Computed values

| crystal | space group | functional | remark | result | experiment |
|---|---|---|---|---|---|
| ThGeSe | I4/mmm | r²SCAN | - | C<sub>11</sub> 167 GPa; C<sub>12</sub> 57.1 GPa; C<sub>13</sub> 61.3 GPa; C<sub>33</sub> 156 GPa; C<sub>44</sub> 56.2 GPa; C<sub>66</sub> 67.7 GPa | - |
| KCsSiO<sub>3</sub> | P-1 | r²SCAN shifted to the HSE06 gap | - | direct-transition absorption onset at α = 1 × 10⁴ cm⁻¹ 6.66 eV; calculated onset–gap separation (E<sub>onset</sub> − E<sub>gap</sub>) 1.04 eV; direct-transition absorption onset at α = 10 × 10⁴ cm⁻¹ 7.24 eV; absorption coefficient at 589 nm from direct transitions 0.00 per μm; η<sub>max</sub> of an ideal 0.5 μm thick solar cell (direct transitions only) 0.0 % | - |
| orthorhombic silver chromate | - | r²SCAN | - | electric field gradient V<sub>zz</sub> at Cr -0.90 ×10²¹ V/m²; EFG asymmetry parameter η at the Cr site 0.19; abs(C<sub>Q</sub>) for Cr 3.27 MHz; highest zero-field quadrupole resonance frequency of the Cr nuclei 1.65 MHz | field gradient asymmetry 0.28 (for Cr, at 295 K, by nuclear magnetic resonance), quadrupole coupling 4.1 MHz (for Cr, for ⁵³Cr, at 295 K, by nuclear magnetic resonance) |
| PrPS<sub>4</sub> | I4<sub>1</sub>/acd | HSE06 | 4f levels left out | calculated direct gap E<sub>g</sub>^dir 3.35 eV | - |
| Pt<sub>4</sub>La<sub>3</sub>Ca<sub>3</sub> | Amm2 | r²SCAN | - | plasma frequency 2.32 eV; √⟨v_F²⟩ 2.66 ×10⁵ m/s; product of resistivity and mean free path 26.4 ×10⁻¹⁶ Ω m²; ħω_p,min 2.03 eV; maximum Drude plasma frequency 2.60 eV; best-axis ρλ 21.6 ×10⁻¹⁶ Ω m² | - |
| NbTi<sub>7</sub>N<sub>8</sub> | Fm-3m | r²SCAN | - | imaginary part of the dielectric constant due to interband transitions at 0.5 eV 51; imaginary part of the dielectric constant due to interband transitions at 0.75 eV 19; imaginary part of the dielectric constant due to interband transitions at 1 eV 8.7; imaginary part of the dielectric constant due to interband transitions at 1.25 eV 5.7; imaginary part of the dielectric constant due to interband transitions at 1.5 eV 3.4; imaginary part of the dielectric constant due to interband transitions at 2 eV 1.8 | - |
| MnMo<sub>2</sub>WB<sub>4</sub> | Amm2 | r²SCAN | - | C<sub>11</sub> 519 GPa; C<sub>12</sub> 168 GPa; C<sub>13</sub> 192 GPa; C<sub>22</sub> 489 GPa; C<sub>23</sub> 196 GPa; C<sub>33</sub> 512 GPa | - |
| Pb<sub>4</sub>BaK | F-43m | r²SCAN | - | closest Pb–Pb contact distance 3.33 angstrom; shortest Ba–Pb bond length 3.93 angstrom; shortest K–Pb bond length 3.93 angstrom | - |
| PtRhCoV | Pmmm | r²SCAN | - | magnitude of the spin contribution to the vanadium magnetic moment in the presence of SOC 1.40 Bohr magnetons; magnitude of the spin contribution to the cobalt magnetic moment in the presence of SOC 1.89 Bohr magnetons; magnitude of the spin contribution to the rhodium magnetic moment in the presence of SOC 0.44 Bohr magnetons; net spin magnetisation including spin-orbit coupling 0.77 μB per formula unit | - |
| C<sub>20</sub>H<sub>24</sub>N<sub>8</sub>O<sub>6</sub>S<sub>6</sub> | P-1 | r²SCAN+rVV10 | - | shortest H–N bond length 1.01 angstrom; shortest C–H bond length 1.08 angstrom; closest N–N contact distance 1.27 angstrom; shortest C–N bond length 1.32 angstrom; closest C–C contact distance 1.34 angstrom; shortest O–S bond length 1.47 angstrom | - |
| Y3RuGa3 | C2/m | r²SCAN | - | real permittivity ε′ at 633 nm 0.06; optical dielectric constant (imaginary part, 633 nm) 17 | - |
| Ga<sub>3</sub>OsBa | Pm-3m | r²SCAN | - | imaginary part of the dielectric constant due to interband transitions at 3 eV 15; imaginary part of the dielectric constant due to interband transitions at 5 eV 8.4 | - |